crystal & symmetry & system & functional & remark & result & experiment \\
\hline
Ta$_2$W$_2$Ru & I4/mmm, #139 & neutral Ru-on-Ta antisite (Ru$_\text{Ta}$), 25-atom simulation cell & MS2 & - & electronic DOS in a window of about ±0.4 eV centered on the Fermi energy 0.645 states/eV per atom & - \\
Pd$_3$PtIn$_4$ & Im-3m, #229 & - & SevenNet-l3i5 (machine-learned potential) & - & volume 18.2 Å3/atom & - \\
Bi$_3$SbGe$_2$O$_{10}$ & P1, #1 & - & MACE-MPA-0+D3(BJ) (machine-learned potential) & - & bulk modulus K 63 GPa & - \\
In$_2$AlPAs$_2$ & P-3m1, #164 & neutral native P interstitial (P$_\text{i}$), 24-atom supercell, referenced to the pure elements & HSE06 & doubtful: it includes the strain energy of another functional's geometry & formation enthalpy 0.12 eV & - \\
K$_2$Ni$_3$S$_4$ & Fddd, #70 & - & r²SCAN & - & volume 20.8 Å3/atom & volume 20.80 Å³/atom (diffraction) \\
PtTe & R-3m & Ir substituting for Pt, 1 in 14 & rVV10 & - & electronic DOS in a window of about ±0.4 eV centered on the Fermi energy 0.520 states/eV per atom & - \\
TiNbCN & P-6m2 & neutral Nb vacancy (next to 4 C and 1 N), 36-atom cell & r²SCAN & - & electronic DOS in a window of about ±0.4 eV centered on the Fermi energy 0.376 states/eV per atom & - \\
orthorhombic SrCuO$_2$ & - & substitutional Mn impurity at the Cu site (Mn$_\text{Cu}$), 1 out of 8 & PBEsol & - & substitutional energy -1.59 eV & - \\
(101)-oriented Cu$_2$ZnI$_4$ surface & I-42m, #121 & 5.3 Å thin film & sX-LDA & - & electron affinity χ 2.96 eV & - \\
YGa$_3$Al$_2$ & P-3m1, #164 & - & LDA & - & electronic DOS in a window of about ±0.4 eV centered on the Fermi energy 0.254 states/eV per atom & - \\
ZnIn$_2$TiO$_6$ & R3, #146 & - & AM05 & - & theoretical widest band gap in the vicinity of the Fermi level 2.411 eV; theoretical E$_{LUMO}$ − E$_{HOMO}$ 2.411 eV & - \\
Ta$_2$AuAl & P4/mmm, #123 & - & PBEsol & - & bulk modulus K 191 GPa & - \\
CdSnBiSb & I2$_1$2$_1$2$_1$, #24 & - & r²SCAN & - & volume 36.5 Å3/atom & - \\
1T-titanium disulfide & P-3m1, #164 & substitutional Br impurity at the S site (Br$_\text{S}$), 1 out of 18 & mBEEF & doubtful: it includes the strain energy of another functional's geometry & substitutional energy -0.26 eV & - \\
Al$_6$AsP$_5$ & R3, #146 & - & PET-MAD-S 1.6+D3(BJ) (machine-learned potential) & - & volume 20.7 Å3/atom & - \\
Fe5PtPd3Ni & P4mm & - & PET-OMat-S (machine-learned potential) & - & shear modulus (VRH average) 79.86 GPa; Young's modulus (Voigt–Reuss–Hill average) 194.9 GPa; elastic stiffness c11 247.3 GPa; elastic stiffness c12 1.44 GPa; elastic stiffness c13 85.56 GPa; elastic stiffness c33 212.4 GPa & - \\
(100)-oriented VAlO$_3$ surface & P2$_1$/m, #11 & 4.9 Å thin film & PBEsol & not the ground state & highest spin moment of any atom 1.257 Bohr magnetons & - \\
SrAl$_2$H$_2$ & P-3m1, #164 & - & vdW-DF2 & - & electronic DOS in a window of about ±0.2 eV centered on the Fermi energy 0.043 states/eV per atom & - \\
(11-20)-oriented cesium nickel bromide surface & P6$_3$/mmc, #194 & 7.4 Å thin film & r²SCAN & - & surface formation energy 0.17 J/m² & - \\
Ba3Al2Ge2 & Immm & (100) surface, 6.5 Å film & SevenNet-0 (machine-learned potential) & - & surface formation energy 0.52 J/m² & - \\
LaCuIn$_2$ & - & thin (001)-oriented layer, film thickness ~11 Å, plane indexed on the ordered lattice, Al replacing the outermost In atoms & v2-sregTM & - & theoretical electronic band gap 0.00 eV & - \\
Sr2Nb2O7 & C2/m & (110) surface, 5.6 Å film & rMS-RPBEl & - & VBM depth below vacuum 6.27 eV & - \\
Zr$_5$ScNbRh$_5$ & P1, #1 & two widely spaced dopants & SG4 & - & electronic DOS in a window of about ±0.4 eV centered on the Fermi energy 0.743 states/eV per atom & - \\
stannite Cu2HgGeS4 & I-42m & Co substituting for Hg, 1 in 4 & r2SCAN+rVV10 & - & net μ$_{spin}$ per cell 3 Bohr magnetons; highest spin moment of any atom 2.351 Bohr magnetons & - \\